Computed values

Bi1 Ge1 Sb1 Te4 (space group R3m), 2D slab, 1-layer by LAK (remark: doubtful: it includes the strain energy of another functional's geometry) -> formation energy -0.01 eV per atom
zinc blende SnGe, tin-site gallium, 1 in every 16 substituted by r2SCAN (remark: doubtful: it includes the strain energy of another functional's geometry) -> substitution energy -0.03 eV
Fe2CoPt2Mn2Ni (space group C2/m) by r2SCAN -> density of states within about 0.4 eV of the Fermi level 0.658 states/eV per atom, spin polarisation near the Fermi level -54.34 %, largest spin moment on one atom 3.728 μB
Zintl phase sodium thallide by PBEsol -> density of states within about 0.2 eV of the Fermi level 0.316 states/eV per atom, mean Fermi velocity 7.095 10⁵ m/s
Al4 Ga1 In1 Se6, 2D slab by r2SCAN (remark: doubtful) -> ionization potential 6.07 eV
Ru5Si3 (space group Pbam) by LDA -> formation energy -0.47 eV per atom
TaNbCo4 (space group F-43m), Mn substituting for Co, 1 in 16 by PET-OMat-S (machine-learned potential) -> substitution energy -0.07 eV
BN (space group P-6m2), sheet, 3 layers by LDA -> ionization potential 6.04 eV
Ru2 Si2 Y1 (space group I4/mmm), yttrium-site calcium, 1 in every 5 substituted by r2SCAN -> density of states within about 0.4 eV of the Fermi level 0.444 states/eV per atom
Mo2Re (space group Fmmm), (001) surface, 19.9 Å film by revPBE -> work function 4.60 eV
Pt1 Y2 Zn1 (space group P4/mmm), zinc-site aluminum, 1 in every 8 substituted by r2SCAN -> density of states within about 0.4 eV of the Fermi level 0.532 states/eV per atom
Ir1 Pt3 Si4 (space group Pm), silicon-site gallium (site 1 of 4), 25% Ga substitution by r²SCAN+rVV10 -> density of states within about 0.4 eV of the Fermi level 0.167 states/eV per atom
LiPd2Sn (space group Fm-3m), (110) surface, 6.6 Å film by PBEsol -> calculated band gap 0.00 eV
Al10 As4 P1 Sb5 (space group P1) by PBEsol -> formation energy -0.26 eV per atom
zinc-blende GaAs (space group F-43m) by vdW-DF-C09 -> calculated band gap 0.26 eV [measured: band gap = 1.43 eV (sphalerite, at Γ)]
Cu1 Li1 S1 (space group P63/mmc), (11-20)-oriented surface, t_film = 7.8 Å by PBE -> surface energy 0.36 J/m²
bismuth orthovanadate (space group P4/nbm), (100)-oriented surface, t_film = 8.4 Å by r²SCAN+rVV10 -> electron affinity 5.60 eV
aluminium arsenide, (110)-oriented surface, t_film = 22.3 Å by HSE06 -> ionization potential 5.78 eV [measured: AlAs (F-43m): ionisation energy = 6 eV]
alpha-cadmium diphosphide, (010)-oriented surface, t_film = 8.2 Å by PBE+D3(BJ) -> calculated band gap 0.76 eV [measured: bulk CdP2 (P43212): band gap = 2.02 eV (single crystal, 293 K)]
S3 Se1 Sn2 (space group P3m1), (0001) biaxial strain, ε∥ = +1% by PBE+D3(BJ) -> lattice constant a 3.746 Å, lattice constant c 11.64 Å
Pd4 Se1 (space group P-421c) by PBE -> volume 16.4 Å³ per atom
indium(II) telluride (space group R3m), 2D slab, thickness of 3 layers by HSE06@PBE -> calculated smallest direct gap 1.229 eV [measured: InTe (P63/mmc): band gap = 1.8 eV (film, 2 layers, scanning tunnelling spectroscopy)]
Cd1 Hg4 Se1 Te4 (space group R3m), (11-20)-oriented surface, t_film = 4.6 Å by r²SCAN+rVV10 -> electron affinity 3.67 eV
indium metal (space group I4/mmm), (001)-oriented surface, t_film = 6.7 Å by PBEsol (remark: doubtful) -> work function 4.24 eV [measured: In (I4/mmm): work function = 4.12 eV]
alpha-ThSi2-type strontium disilicide, (100)-oriented surface, t_film = 8.8 Å by r2SCAN (remark: doubtful) -> density of states within about 0.2 eV of the Fermi level 0.393 states/eV per atom
Au2 Cu1 Sn3 (space group P-3m1), (10-10)-oriented surface, t_film = 11.1 Å by PET-OMAD-S (machine-learned potential) -> surface energy 0.72 J/m²
Se5 Te3 W4 (space group P3m1) by LDA (remark: doubtful: it includes the strain energy of another functional's geometry) -> formation energy -0.39 eV per atom
InGaTe2 (space group P63mc) by r²SCAN+rVV10 -> calculated band gap 0.48 eV
germanium monophosphide (space group C2/m), 2D slab, thickness of 3 layers by PBE+D3(BJ) -> electron affinity 4.25 eV
Pd1 Pt1 Si2 (space group Pmn21), (100)-oriented surface, t_film = 5.3 Å by PBE -> work function 4.66 eV
gallium(III) phosphide, slab model of the (110) surface, slab thickness of about 10 Å by HSE06@PBE -> ionization potential 5.75 eV
Ag2S (space group Cmcm), (010) surface, 11.1 Å film by PBE -> electron affinity 4.13 eV [measured: Ag2S (P21/c): electron affinity = 3.66 eV]